praseodymium nickel arsenide PrNiAs2 (space group P4/nmm) / r2SCAN / density: 7.30 g/cm^3 / total DOS at the Fermi energy: 0.801 per eV per atom
AcRuGe (space group I41md), (110) surface / r2SCAN / work function Φ: 3.5 eV
3C-C (thickness 20 µm, doping 2e15 cm⁻³) / Golden-rule ionisation rates on PBE orbitals with energies corrected to HSE06 / hole impact ionization threshold energy: 7.74 eV
gallium aluminum oxide Ga3AlO6 (space group Pna21) / HSE06 / calculated bandgap energy: 4.7 eV [measured: Al0.5Ga1.5O3 (alloy, monoclinic beta, C2/m): band gap 5.15 eV (film, XPS energy loss onset)]